Computed values

1. Zr6PdBi2 (P-62m): r²SCAN volume 23 Å^3/atom
2. ScMg<sub>2</sub>Zn intermetallic (Pmma): r²SCAN volume 20 Å^3/atom
3. CaLaAgF<sub>6</sub> (calcium lanthanum silver fluoride) (P3): r²SCAN volume 14 Å^3/atom
4. calcium scandium oxide (CaSc<sub>2</sub>O<sub>4</sub>) (Pmmn): r²SCAN volume 13 Å^3/atom [expt.: CaSc2O4 (Pnma): volume 11.80 Å³/atom (diffraction)]
5. ScZr<sub>4</sub>N<sub>4</sub> (scandium zirconium nitride) (C2/m): r²SCAN volume 13 Å^3/atom
6. Sr<sub>2</sub>F<sub>5</sub> (strontium fluoride) (Ibam): r²SCAN volume 14 Å^3/atom
7. PtInGe (platinum indium germanide) (Cmce): r²SCAN volume 19 Å^3/atom
8. Sc7Au2Se2 (Imm2): r²SCAN volume 21 Å^3/atom
9. PbCrO(BO<sub>3</sub>) (Pnma): r²SCAN+U volume 12 Å^3/atom [expt.: volume 12.00 Å³/atom (diffraction)]
10. CsCl-type iron rhodium: r²SCAN volume 13 Å^3/atom [expt.: volume 13.41 Å³/atom (diffraction)]
11. Cs<sub>6</sub>TiS<sub>4</sub> (cesium titanium sulfide) (P6<sub>3</sub>mc): r²SCAN+rVV10 volume 38 Å^3/atom
12. Na4SnO3 (Cc): r²SCAN+rVV10 volume 16 Å^3/atom
13. hafnium(IV) telluride (HfTe<sub>2</sub>) (P-3m1): vdW-DF3-opt2 volume 30 Å^3/atom
14. Cs<sub>2</sub>PaF<sub>6</sub> (cesium protactinium fluoride) (Cmcm): r²SCAN+rVV10 volume 19 Å^3/atom
15. HoAl<sub>3</sub>Cl<sub>12</sub> (holmium aluminum chloride) (P3<sub>1</sub>12): r²SCAN+rVV10 volume 29 Å^3/atom
16. GeSi<sub>2</sub>O<sub>6</sub> (C2/c): r²SCAN volume 14 Å^3/atom